DFT results

At the OFR2 level, a substitutional Ir impurity (Ir_Sn) in gray tin (tin) (1 out of 32) shows an electronic density of states near the Fermi level (within about 0.4 eV) of 0.219 states/eV per atom.
According to optB88-vdW, Ga substituting for Sn (next to 1 Ge and 3 Sn) in Sn5Ge2Si5 (space group Pm) (1 in 10) has an electronic density of states near the Fermi level (within about 0.4 eV) of 0.122 states/eV per atom.
At the r2SCAN level, Hf5IrNi2 (space group Fmmm) shows an electronic density of states near the Fermi level (within about 0.4 eV) of 0.923 states/eV per atom.
According to HISS, a Pb-for-Ga substitution (Pb_Ga) in MAX-phase CGaV2 (1 out of 8) has an electronic density of states near the Fermi level (within about 0.4 eV) of 0.391 states/eV per atom.
According to PBEsol, a Bi-for-Ge substitution (Bi_Ge) in Ge2Pd3Pt (space group C2/c) (1 out of 8) has an electronic density of states near the Fermi level (within about 0.4 eV) of 0.293 states/eV per atom.
According to AM05, a neutral Rh vacancy in CrIr2Rh (space group P4/mmm) (32-atom cell) has an electronic density of states near the Fermi level (within about 0.4 eV) of 0.951 states/eV per atom, a spin polarization around the Fermi energy of 34.25 % and a maximum site-projected spin moment of 1.791 μ_B.
At the HSE06 level, Mo7N8Ru (space group P3m1) shows an electronic density of states near the Fermi level (within about 0.4 eV) of 0.268 states/eV per atom.
According to PBEsol, AuCu3-type UPb3 (space group Pm-3m) (remark: not the ground state) has an electronic density of states near the Fermi level (within about 0.4 eV) of 2.044 states/eV per atom, a spin polarization around the Fermi energy of 63.67 % and a maximum site-projected spin moment of 2.300 μ_B. In experiments on it, the ordered moment is 1.7 μB (for U, roughly).
According to r2SCAN, Co substituting for Pd in SrPdAs (space group P63/mmc) (1 in 8) (remark: doubtful) has an electronic density of states near the Fermi level (within about 0.4 eV) of 0.401 states/eV per atom.
At the PBEsol level, Ag2BaGe2 (space group Fmmm) shows an electronic density of states near the Fermi level (within about 0.4 eV) of 0.380 states/eV per atom, a GH of 35.95 GPa, an E_Hill of 91.89 GPa, a νH of 0.278, a longitudinal wave speed cL in a polycrystal of 3.952 km s⁻¹ and an isotropic aggregate VS of 2.192 km s⁻¹.
According to r2SCAN+D3(BJ)-ATM, a neutral Rh vacancy (V_Rh) in PtRh3Sr2 (space group R-3m) (cell size N_atoms = 24) has an electronic density of states near the Fermi level (within about 0.4 eV) of 0.720 states/eV per atom.
At the rev-vdW-DF2 level, Hf2TiSe6 (space group C2/m) shows an electronic density of states near the Fermi level (within about 0.4 eV) of 0.243 states/eV per atom.
According to PBEsol, neutral antisite Mg on the Ni sublattice (Mg_Ni) (site 2 of 2) in CuMg5Ni2O8 (space group P4/mmm) (cell size N_atoms = 32) has an electronic density of states near the Fermi level (within about 0.4 eV) of 0.149 states/eV per atom, a spin polarization around the Fermi energy of 0.07 %, a net spin magnetization integrated over the cell of 2.054 μ_B and a maximum site-projected spin moment of 1.529 μ_B.
According to HSE06, neutral antisite Al on the Nb sublattice (Al_Nb) (site 1 of 2) in AlC2Nb4P (space group P-6m2) (cell size N_atoms = 32) has an electronic density of states near the Fermi level (within about 0.4 eV) of 0.308 states/eV per atom.
At the r2SCAN level, VW4Si10 (space group Fmmm) shows an electronic density of states near the Fermi level (within about 0.4 eV) of 0.215 states/eV per atom.
At the mBEEF level, AlCoMn2Sc2 (space group C2/m) shows an electronic density of states near the Fermi level (within about 0.4 eV) of 0.976 states/eV per atom, a spin polarization around the Fermi energy of -29.11 % and a maximum site-projected spin moment of 2.613 μ_B.
According to mBEEF, a neutral La vacancy (V_La) (next to 2 In and 10 La) in InLa7 (space group Fm-3m) (cell size N_atoms = 32) has an electronic density of states near the Fermi level (within about 0.4 eV) of 1.426 states/eV per atom.
At the r2SCAN level, CuSbSr (space group P4/nmm) shows an electronic density of states near the Fermi level (within about 0.4 eV) of 0.120 states/eV per atom.
According to r2SCAN, a neutral S vacancy (V_S) (site 2 of 2) in SSnTe (space group C2) (cell size N_atoms = 24) has an electronic density of states near the Fermi level (within about 0.4 eV) of 0.244 states/eV per atom.
At the mTASK level, C2PSbSc4 (space group P-6m2) shows an electronic density of states near the Fermi level (within about 0.4 eV) of 0.179 states/eV per atom.
At the optB88-vdW level, a neutral In vacancy (V_In) in Ba2Ga3In (space group Fmmm) (cell size N_atoms = 24) shows an electronic density of states near the Fermi level (within about 0.4 eV) of 0.638 states/eV per atom.
According to PBEsol, CoNi9Pt2 (space group P-3m1) has an electronic density of states near the Fermi level (within about 0.4 eV) of 1.436 states/eV per atom, a spin polarization around the Fermi energy of -58.38 %, a GH of 104.6 GPa, an E_Hill of 273.8 GPa, a highest Γ-point phonon frequency of the simulation cell of 287.5 cm⁻¹ and a maximum site-projected spin moment of 1.881 μ_B.
According to HSE06, neutral interstitial B (B_i) in Ag2Au9Sr3 (space group C2/m) (cell size N_atoms = 28) has an electronic density of states near the Fermi level (within about 0.4 eV) of 0.271 states/eV per atom.
At the HSE12 level, a neutral N interstitial in VMnGaC (space group P-3m1) (32-atom cell) shows an electronic density of states near the Fermi level (within about 0.4 eV) of 0.269 states/eV per atom, a spin polarization around the Fermi energy of 10.59 % and a maximum site-projected spin moment of 3.164 μ_B.
At the HISS level, an As-for-P substitution (As_P) in Cu3Mg2P (space group P63/mmc) (1 out of 6) shows an electronic density of states near the Fermi level (within about 0.4 eV) of 0.151 states/eV per atom.
According to HSE12, a neutral Zn vacancy (site 2 of 2) in Zn3GeSb4 (space group I-42m) (32-atom cell) has an electronic density of states near the Fermi level (within about 0.4 eV) of 0.325 states/eV per atom.
At the HSE06 level, a Mg-for-Zn substitution (Mg_Zn) in WZn6 (space group Fm-3m) (1 out of 24) shows an electronic density of states near the Fermi level (within about 0.4 eV) of 0.413 states/eV per atom.
At the PBEsol level, Ag5Cu3 (space group Pmm2) shows an electronic density of states near the Fermi level (within about 0.4 eV) of 0.275 states/eV per atom.
According to BEEF-vdW, D022 vanadium trialuminide (space group I4/mmm) has an electronic density of states near the Fermi level (within about 0.4 eV) of 0.297 states/eV per atom.
According to r2SCAN, an As-for-Sn substitution (As_Sn) in SnTa3 (space group P4/mmm) (1 out of 8) has an electronic density of states near the Fermi level (within about 0.4 eV) of 0.649 states/eV per atom.
At the r2SCAN+SOC level, Hf substituting for Y in MgYSc4 (space group P4/mmm) (1 in 4) shows an electronic density of states near the Fermi level (within about 0.4 eV) of 1.461 states/eV per atom.
At the revTPSS level, a neutral Si interstitial (Si_i) in Ge3Rh6SiSr (space group P-6m2) (cell size N_atoms = 33) shows an electronic density of states near the Fermi level (within about 0.4 eV) of 0.379 states/eV per atom.